Simulation summary

DFT-PBEsol gives InGaAl2O6 (#146) a Hill shear modulus of 97.81 GPa, an E_Hill of 248.3 GPa, an elastic modulus C11 of 387.4 GPa, an elastic modulus C12 of 143.7 GPa, an elastic modulus C13 of 76.75 GPa and an elastic modulus C33 of 281.8 GPa.

PET-MAD-S 1.6 (machine-learned potential) gives Sc2AlGaN4 (#8) a Hill shear modulus of 143.9 GPa, an E_Hill of 350.9 GPa, a frequency of the highest optical mode at Γ in the computed cell of 706.1 cm⁻¹, a mixing energy relative to ScAlN2 and ScGaN2 in the C2/m structure of 3.011 meV/atom, a ν_H of 0.220 and a polycrystalline longitudinal sound velocity of 8.977 km/s.

MACE-MPA-0 (machine-learned potential) predicts that InGaSc2O6 (#146) has a Hill shear modulus of 72.60 GPa, an E_Hill of 190.2 GPa, an elastic modulus C11 of 281.7 GPa, an elastic modulus C12 of 138.5 GPa, an elastic modulus C13 of 104.0 GPa and an elastic modulus C33 of 249.8 GPa.

PET-OMAD-S (machine-learned potential) predicts that CaPbS2 (#166) has a Hill shear modulus of 33.05 GPa, an E_Hill of 82.97 GPa, an elastic modulus C11 of 93.36 GPa, an elastic modulus C12 of 29.90 GPa, an elastic modulus C13 of 41.74 GPa and an elastic modulus C33 of 96.71 GPa.

SevenNet-l3i5 (machine-learned potential) predicts that Ga3Al2InN6 (#157) has a Hill shear modulus of 89.30 GPa, an E_Hill of 227.4 GPa, a frequency of the highest optical mode at Γ in the computed cell of 706.7 cm⁻¹, a mixing energy relative to GaAlN2 and GaInN2 in the P3m1 structure of -13.36 meV/atom, a ν_H of 0.274 and a Vickers hardness predicted by an empirical model of 13.48 GPa.

DFT-PBE gives In2CTe (R3m) (remark: doubtful) a Hill shear modulus of 19.73 GPa, an E_Hill of 51.63 GPa, an elastic modulus C11 of 96.12 GPa, an elastic modulus C12 of 33.24 GPa, an elastic modulus C13 of 18.95 GPa and an elastic modulus C33 of 75.74 GPa.

PET-OMAD-S (machine-learned potential) gives InSb a Hill shear modulus of 23.44 GPa, an E_Hill of 60.59 GPa, an elastic modulus C11 of 69.50 GPa, an elastic modulus C12 of 38.18 GPa, an elastic modulus C44 of 30.72 GPa and a ν_H of 0.292. Experiment gives InSb (F-43m) a shear modulus of 22.1 GPa (isotropic average of measured elastic constants), a Young's modulus of 61.9 GPa (zincblende, isotropic polycrystal average), a C11 of 66.08 GPa, a C12 of 36.7 GPa (single crystal, 298 K, adiabatic), a C44 of 30.2 GPa (single crystal, 300 K) and a Poisson's ratio of 0.298 (isotropic average of measured elastic constants).

SevenNet-0 (machine-learned potential) predicts that Mg2TiGeO6 (R3) has a Hill shear modulus of 75.06 GPa, an E_Hill of 195.0 GPa, a frequency of the highest optical mode at Γ in the computed cell of 673.9 cm⁻¹ and a mixing energy relative to MgGeO3 and MgTiO3 in the R32 structure of 5.389 meV/atom.

MACE-MPA-0 (machine-learned potential) predicts that FeCoNi (#44) has a Hill shear modulus of 72.20 GPa and an E_Hill of 190.0 GPa. When FeCoNi (alloy, Fm-3m) is measured, the shear modulus is 65 GPa (isotropic average from single-crystal sound velocities). When FeCoNi (fcc, Fm-3m) is measured, the Young's modulus is 162.3 GPa (tensile test).

DFT-PBE gives GaSb a Hill shear modulus of 27.79 GPa, an E_Hill of 69.37 GPa, an elastic modulus C11 of 72.89 GPa, an elastic modulus C12 of 32.33 GPa, an elastic modulus C44 of 34.33 GPa and a ν_H of 0.248. Measurements on it find a shear modulus of 34.2 GPa (isotropic average of measured elastic constants), a Young's modulus of 85 GPa (polycrystal, 298 K), a C11 of 88.5 GPa (ZnS type, single crystal, adiabatic), a C12 of 40.23 GPa (cubic), a C44 of 43.16 GPa (298 K, ultrasonic wave velocities) and a Poisson's ratio of 0.248 (isotropic average of measured elastic constants).

MACE-MPA-0 (machine-learned potential) predicts that NbMoCo4 (F-43m) has a Hill shear modulus of 68.35 GPa, an E_Hill of 185.1 GPa, an elastic modulus C11 of 300.9 GPa, an elastic modulus C12 of 167.3 GPa, an elastic modulus C44 of 69.39 GPa and a ν_H of 0.354.

MACE-MPA-0 (machine-learned potential) gives HfGeSi4N8 (Pm) a Hill shear modulus of 66.49 GPa, an E_Hill of 178.0 GPa, a frequency of the highest optical mode at Γ in the computed cell of 979.7 cm⁻¹, a mixing energy relative to GeSi2N4 and HfSi2N4 in the Pm structure of 15.85 meV/atom, a ν_H of 0.339 and a polycrystalline longitudinal sound velocity of 7.567 km/s.

DFT-PBEsol predicts that Cd2HgS3 (#156) has a Hill shear modulus of 17.05 GPa, an E_Hill of 46.80 GPa, an elastic modulus C11 of 90.10 GPa, an elastic modulus C12 of 49.75 GPa, an elastic modulus C13 of 43.92 GPa and an elastic modulus C33 of 94.84 GPa.

MACE-MPA-0 (machine-learned potential) gives CsRb2TaO8 (#121) a Hill shear modulus of 17.13 GPa, an E_Hill of 44.84 GPa, an elastic modulus C11 of 69.24 GPa, an elastic modulus C12 of 34.30 GPa, an elastic modulus C13 of 22.90 GPa and an elastic modulus C33 of 57.68 GPa.

PET-OMat-S (machine-learned potential) predicts that In3GaSb4 (P-43m) has a Hill shear modulus of 18.69 GPa, an E_Hill of 47.95 GPa, a frequency of the highest optical mode at Γ in the computed cell of 179.2 cm⁻¹, a mixing energy relative to InSb and GaSb in the F-43m structure of 9.58 meV/atom, a ν_H of 0.283 and a Vickers hardness predicted by an empirical model of 2.822 GPa.

PET-OMat-S+D3(BJ) (machine-learned potential) predicts that BiSb3Se2Te4 (#6) has a Hill shear modulus of 17.80 GPa, an E_Hill of 43.00 GPa and a ν_H of 0.208.

DFT-PBEsol gives LiH (Fm-3m) a Hill shear modulus of 44.41 GPa, an E_Hill of 96.06 GPa, an elastic modulus C11 of 92.67 GPa, an elastic modulus C12 of 11.06 GPa and an elastic modulus C44 of 46.99 GPa. As measured, it has a shear modulus of 35.9 GPa (polycrystal, 298 K, 6Li isotope, ultrasound), a Young's modulus of 77.6 GPa (polycrystal, 298 K, 7Li isotope, ultrasound), a C11 of 67.2 GPa (B1, single crystal, 298 K), a C12 of 14.9 GPa (298 K, adiabatic, 7Li isotope) and a C44 of 46.04 GPa (single crystal, 298 K, natural Li isotopes, adiabatic).

PET-OMat-S+D3(BJ) (machine-learned potential) predicts that CuInSTe (#24) has a Hill shear modulus of 19.37 GPa and an E_Hill of 52.39 GPa.

MACE-MPA-0 (machine-learned potential) gives Sc2InN3 (I4/mmm) a Hill shear modulus of 120.9 GPa, an E_Hill of 295.1 GPa, an elastic modulus C11 of 358.1 GPa, an elastic modulus C12 of 62.33 GPa, an elastic modulus C13 of 108.4 GPa and an elastic modulus C33 of 309.2 GPa.

PET-OMat-S (machine-learned potential) predicts that Ni2GeSi (#26) has a Hill shear modulus of 56.17 GPa and an E_Hill of 149.6 GPa.

GFN1-xTB (tight binding) predicts that InP has a Hill shear modulus of 24.67 GPa, an E_Hill of 66.03 GPa, an elastic modulus C11 of 90.28 GPa, an elastic modulus C12 of 56.98 GPa, an elastic modulus C44 of 32.11 GPa and a ν_H of 0.338. Experimentally, it has a shear modulus of 34.3 GPa (isotropic average of measured elastic constants), a Young's modulus of 86 GPa, a C11 of 102.2 GPa (single crystal, 298 K), a C12 of 58 GPa (zincblende), a C44 of 46 GPa and a Poisson's ratio of 0.369 (zincblende, single crystal, 300 K, stress and transverse strain within {111} plane, from measured elastic constants, ultrasonic wave velocities).

DFT (r2SCAN) gives In4AsP2Sb (#111) a Hill shear modulus of 29.07 GPa, an E_Hill of 74.75 GPa, a mixing energy relative to In4P3Sb and In4As3Sb in the P-43m structure of 2.308 meV/atom, a ν_H of 0.286, a Vickers hardness predicted by an empirical model of 4.389 GPa and a polycrystalline longitudinal sound velocity of 4.315 km/s.

MEAM (force field) gives CoCu3 (#221) a Hill shear modulus of 64.29 GPa, an E_Hill of 169.1 GPa, an elastic modulus C11 of 206.6 GPa, an elastic modulus C12 of 124.9 GPa, an elastic modulus C44 of 87.13 GPa and a ν_H of 0.315.

MACE-MPA-0 (machine-learned potential) gives Ta6CN5 (#38) a Hill shear modulus of 93.47 GPa and an E_Hill of 253.9 GPa.